Calculated properties

With rVV10, we obtain for cubic LaRu4Sb12 [Im-3, cubic] a bulk modulus B of 87 GPa. Measurements on it find a bulk modulus of 98 GPa (filled skutterudite). Calculations on orthorhombic CsSmGeSe4 [P2_12_12_1, orthorhombic] with B3LYP yield a mean atomic volume of 34.9 Å^3/atom. In the lab, CsSmGeSe4 (P212121) shows a volume of 31.04 Å³/atom (298 K, diffraction). Calculations on K2Cd(CN)4 [Fd-3m] with PBEsol yield a mean atomic volume of 23.9 Å^3/atom. Measurements on it find a volume of 24.06 Å³/atom (diffraction). Calculations on alpha-K2Hg3Sn2S8 with PBEsol yield a mean atomic volume of 27.4 Å^3/atom. When K2Hg3Sn2S8 (Aea2) is measured, the volume is 27.20 Å³/atom (293 K, diffraction). With HSE06, we obtain for Ruddlesden-Popper strontium orthotitanate [I4/mmm, tetragonal] (remark: of the electrons alone, at long wavelengths) a n of 2.05 and a birefringence of 0.0301. With PBEsol, we obtain for inverse spinel cobalt gallate [Imma, orthorhombic] an E_form of -1.56 eV atom⁻¹. With r2SCAN+rVV10, we obtain for tetragonal Co2B (dicobalt boride) [I4/mcm, tetragonal] a μ_spin(Co) of 1.42 Bohr magnetons. Experimentally, Co2B (I4/mcm) has an ordered moment of 0.8 μB (tetragonal CuAl2-type, for Co). With r2SCAN+D4, we obtain for hexagonal Re2C [P6_3/mmc, hexagonal] an elastic constant C33 of 1008 GPa, an elastic constant C44 of 270 GPa and an elastic constant C66 of 270 GPa. Calculations on cubic IrAs3 (iridium triarsenide) [Im-3, cubic] with BEEF-vdW yield an E_form of -0.34 eV atom⁻¹. With PBE+D3, we obtain for eulytite (bismuth orthosilicate) an elastic constant C33 of 143 GPa, an elastic constant C44 of 49.8 GPa and an elastic constant C66 of 49.8 GPa. With AM05, we obtain for cubic Laves phase HfV2 an elastic constant C33 of 160 GPa, an elastic constant C44 of 1.7 GPa and an elastic constant C66 of 1.7 GPa. Experiment gives it a C44 of 17 GPa (Laves C15, 200 K). Calculations on olivine lithium manganese phosphate with HSE06+D3 (remark: D3 may have made this false; in its own antiferromagnetic order) yield a total magnetic moment per atom of 0.00 μB per atom. With r2SCAN+D4, we obtain for zinc-blende boron phosphide a bulk modulus B of 172 GPa. In the lab, BP (F-43m) shows a bulk modulus of 173 GPa. With SCAN, we obtain for H-form tetraphosphorus decaoxide an E_form of -2.11 eV atom⁻¹. In experiments on it, the formation enthalpy is -2.2091 eV/atom (hexagonal, 298 K). With r²SCAN, we obtain for tetragonal Nd10OSe14 [I4_1/acd, tetragonal] (remark: 4f levels left out) a theoretical minimum direct band gap of 1.78 eV. Calculations on LaFe4Sb12 [Im-3] with optB86b-vdW yield a μ_spin(Fe) of 0.30 Bohr magnetons. With r²SCAN, we obtain for α′-gallium(III) sulfide [Cc, monoclinic] a mean atomic volume of 22.0 Å^3/atom. When Ga2S3 (Cc) is measured, the volume is 21.34 Å³/atom (294 K, diffraction). Calculations on monoclinic Hg3Se2Br2 [C2/m, monoclinic] with r2SCAN+D3 yield an E_form of -0.45 eV atom⁻¹. Calculations on cubic SrB6 (strontium hexaboride) [Pm-3m, cubic] with r2SCAN+rVV10 yield a theoretical band gap of 0.00 eV. Experimentally, SrB6 (Pm-3m) has a band gap of 1.0 eV (cubic hexaboride (CaB6 type), 20 K, ARPES). With r2SCAN+D3, we obtain for tetragonal tin monoxide an E_form of -1.40 eV atom⁻¹. Measurements on it find a formation enthalpy of -285.8 kJ/mol (298 K, Barin thermochemical tables). Calculations on anti-ReO3 copper(I) nitride with r2SCANh yield a theoretical band gap of 0.77 eV. In experiments on it, the optical gap is 1.92 eV (anti-ReO3, UV-vis absorption). With PBE+U, we obtain for monoclinic MoF5 (molybdenum pentafluoride) [C2/m, monoclinic] (remark: it relaxed far from the starting structure) a theoretical band gap of 2.06 eV. With BLYP, we obtain for hexagonal NbAu2 [P6/mmm, hexagonal] a lattice constant a of 4.787 Å and a c-axis lattice parameter of 2.809 Å. When NbAu2 (P6/mmm) is measured, a = 4.63, c = 2.73 Å (diffraction). With revTPSS, we obtain for cubic TiFe [Pm-3m, cubic] a shear modulus (isotropic average) of 116 GPa, an orientation-averaged Young's modulus of 295 GPa, a polycrystalline Poisson's ratio ν of 0.269, an elastic constant C11 of 427 GPa, an elastic constant C12 of 105 GPa and an elastic constant C13 of 105 GPa. Measurements on it find a C11 of 310 GPa (B2 (CsCl type), ultrasonic resonance and velocity) and a C12 of 86 GPa (B2 (CsCl type), ultrasonic resonance and velocity).